DFT results

* Na2SiMoN4 in I-4, tetragonal, (001)-plane biaxial strain: +4.5%: r2SCAN me* 1.06 m_0
* TaTi2Se6 in C2/m, monoclinic, (001)-plane biaxial strain: -1.2%: rVV10 DOS within ~0.2 eV of EF 0.465 states/eV per atom, E_strain 1.380 meV/atom, mean in-plane stress σ∥ (positive = tensile) -0.782 GPa
* Sc3GaAl4N8 in Cm, monoclinic: MS-B86bl (remark: doubtful) harmonic average of the effective mass of holes over crystal directions 3.648 m_0
* ZrW2TiC4 in C2/m, +0.8% biaxial strain in the (001) plane: r2SCAN maximum first-shell bond length around titanium 2.243 Å, ε⊥ (normal to the (001) plane) -0.518 %
* C13H6Se12 in P-1, triclinic: HSE06+D3(BJ) theoretical smallest valence-to-conduction band gap at the same k-point 1.578 eV
* Pt4Co4Al in I4/mmm, tetragonal: LDA volume 12.6 Å^3/atom
* InGa6Sb7 in R3: revTPSS (remark: doubtful: it includes the strain energy of another functional's geometry) formation energy per atom -0.09 eV per atom
* Co5CuP in P4/mmm: RPA@PBEsol (remark: doubtful: it includes the strain energy of another functional's geometry) formation energy per atom 0.01 eV per atom
* C22H24S2 in P-1, triclinic, at p = 0.5 GPa: r2SCAN+D4 theoretical smallest valence-to-conduction band gap at the same k-point 2.786 eV
* ilmenite-type ZnSnO3, applied [11-20]–[0001] shear of +2.25%: r2SCAN theoretical Eg 2.15 eV [experiment: unstrained ZnSnO3 (R-3): optical gap 3.7 eV (at an unstated temperature, by optical absorption)]
* B4AlP3As2 in Imm2, orthorhombic: PBEsol volume 14.0 Å^3/atom
* TaPt2Pd in Pmmn, +1.6% biaxial strain in the (001) plane: r2SCAN DOS within ~0.2 eV of EF 0.428 states/eV per atom, E_strain 10.69 meV/atom, mean in-plane stress σ∥ (positive = tensile) 6.608 GPa
* CoGaAl in P42/mmc, +2% uniaxial strain along [001]: r2SCAN DOS within ~0.2 eV of EF 0.474 states/eV per atom, E_strain 5.208 meV/atom, σ (uniaxial, tension positive) 5.635 GPa
* GePb2 in P-3m1, trigonal: PET-OMat-S (machine-learned potential) formation energy per atom 0.20 eV per atom
* TiPt4Al3 in P4/mmm, tetragonal, cell parameters taken from TiRu4Al3: PBEsol DOS within ~0.2 eV of EF 0.637 states/eV per atom
* SrGeH6 in Fm-3m, cubic: r2SCAN theoretical Eg 1.55 eV
* Rb2HfClBr5 in I4mm, tetragonal: HSE06 formation energy per atom -1.90 eV per atom
* scheelite-type BaWO4 in I41/a, tetragonal: M05 theoretical Eg 7.57 eV
* La2InO2 in I4/mmm: MACE-MPA-0 (machine-learned potential) volume 24.0 Å^3/atom
* MnPt3Ni4 in P4/mmm, tetragonal, (001)-plane biaxial strain: -1%: HSE06 (remark: not the ground state) magnetic moment 1.10 μB/atom
* PdCu2Te6 in P-31m, trigonal, (0001)-plane biaxial strain: +0.5%: r2SCAN volume 24.2 Å^3/atom
* SO2 in Aea2, orthorhombic, at p = 1 GPa: DD-r2SCANH theoretical smallest valence-to-conduction band gap at the same k-point 7.445 eV
* Co2Pd3 in C2/m, monoclinic: MACE-MPA-0 (machine-learned potential) formation energy per atom 0.05 eV per atom
* C2H12Ga2N2 in P21/c, monoclinic, at p = 2 GPa: r2SCAN+D3(BJ) volume 8.2 Å^3/atom